DFT results

In the lab, unstrained Sn2Rh (C16, I4/mcm) shows a band gap of 0 eV (a metal, no gap). Calculations on Sn2Rh [I4/mcm] (+2% biaxial strain in the (110) plane) with HSE06 hybrid DFT yield a computed E_g of 0.0 eV.
Calculations on InSiTe3 [P-31m] (+2.4% biaxial strain in the (0001) plane, other dimensions held) with HSE03 yield a computed E_g of 0.9 eV.
Calculations on Ge5SSeTe3 [Cm] with HSE06 hybrid DFT yield a computed E_g of 0.8 eV.
With evGW0@r2SCAN, we obtain for Sr2AgO2Br [R-3m] a computed E_g of 4.7 eV.
With DFT-LDA, we obtain for Ga3In4P3As4 [R3m] a computed E_g of 0.0 eV.
Measurements on unstrained FeSi (P213) find a band gap of 0.04 eV (approximate, correlated semiconductor, low-temperature gap). With r2SCAN meta-GGA, we obtain for B2 FeSi (-1% biaxial strain in the (110) plane) a computed E_g of 0.0 eV.
With DFT (PBEsol), we obtain for Ga5InAs6 [P-4m2] a computed E_g of 0.2 eV.
With M06-SX, we obtain for Sr2RuGa [R3m] a computed E_g of 0.0 eV.
With DD-RSH-CAM, we obtain for PbZrCaO5 [P-1] a computed E_g of 4.1 eV.
Calculations on NaAuSnSe2 [P2/c] with DSH+SOC yield a computed E_g of 1.2 eV.
Experiment gives In0.75Ga0.25P (P63mc) a band gap of 1.6 eV (nanostructure, 10 K, photoluminescence assigned to band-to-band emission). With DFT (PBEsol), we obtain for GaIn3P4 [P-4m2] a computed E_g of 0.7 eV.
Experiment gives unstrained PbSe (cubic, Fm-3m) a band gap of 0.28 eV (direct). Calculations on rock-salt PbSe [Fm-3m] (+1% biaxial strain in the (110) plane) with DD-r2SCANH+SOC (remark: doubtful: the gap is so narrow that the bands may be crossed or inverted) yield a computed E_g of 0.1 eV.
With HSE06 hybrid DFT, we obtain for ScBiO2S [P4mm] a computed E_g of 2.5 eV.
When In0.5Al0.5P (zincblende random alloy, F-43m) is measured, the smallest direct gap is 2.6 eV (film, low-temperature optical absorption). With GLLB-SC, we obtain for AlInP2 [P3m1] (at 1 GPa) a computed E_g of 2.5 eV.
In experiments on GaP0.2As0.8 (alloy, F-43m), the band gap is 1.67 eV (polycrystal, 1e+17 carriers per cm³, 300 K, direct, electroreflectance). Calculations on Ga5PAs4 [I-4] with MGGAC yield a computed E_g of 2.1 eV.
With revTPSS, we obtain for TlSbF4 [C2] (+2% biaxial strain in the (001) plane) a computed E_g of 4.4 eV.
When unstrained AlAs (F-43m) is measured, the band gap is 2.2 eV (298 K). With HSE06 hybrid DFT, we obtain for zinc-blende AlAs [F-43m] (+1% biaxial strain in the (111) plane, other dimensions held) a computed E_g of 2.1 eV.
With HSE06 hybrid DFT, we obtain for SnVHf [I4/mmm] a computed E_g of 0.0 eV.
With DFT (PBEsol), we obtain for Ag4SrBaGe2Si2 [Amm2] (+3% biaxial strain in the (001) plane) a computed E_g of 0.0 eV.
Calculations on PbTl2HgCl4 [C2/m] (-2% biaxial strain in the (100) plane) with r2SCAN0 yield a computed E_g of 3.2 eV.
As measured, ZnMgO2 (alloy, P63mc) has a band gap of 4.5 eV (film). Calculations on ZnMgO2 [P-4m2] with DFT (PBEsol) yield a computed E_g of 1.9 eV.
With HISS+SOC, we obtain for η-Sn4Au [Ccce] a computed E_g of 0.0 eV.
With r2SCAN meta-GGA, we obtain for PbSnSeTe [Pmm2] a computed E_g of 0.4 eV.
With HSE06 hybrid DFT, we obtain for K2Cd2OSe2 [C2/m] a computed E_g of 2.3 eV.
With HLE17, we obtain for SnAgAu2 [Pm] a computed E_g of 0.0 eV.
With PBEsol+DMFT, we obtain for VTaN2 [Pmm2] a computed E_g of 0.0 eV.
With HSE06 hybrid DFT, we obtain for Ni2NbTa3 [Amm2] a computed E_g of 0.0 eV.
With HISS, we obtain for Ti2NbC2 [R-3m] a computed E_g of 0.0 eV.
With r2SCAN meta-GGA, we obtain for In2CuIr [Pmmm] a computed E_g of 0.0 eV.
In the lab, CoSn (P6/mmm) shows a band gap of 0 eV (metallic, no gap). With SOGGA, we obtain for CoSn [P63/mmc] a computed E_g of 0.0 eV.
With r2SCAN meta-GGA, we obtain for AgScOSe [P4/nmm] a computed E_g of 1.5 eV.
In the lab, SrS2 (C2/c) shows a band gap of 2.47 eV (nanostructure, diffuse reflectance). With HSE12, we obtain for SrS2 [I4/mcm] a computed E_g of 2.7 eV.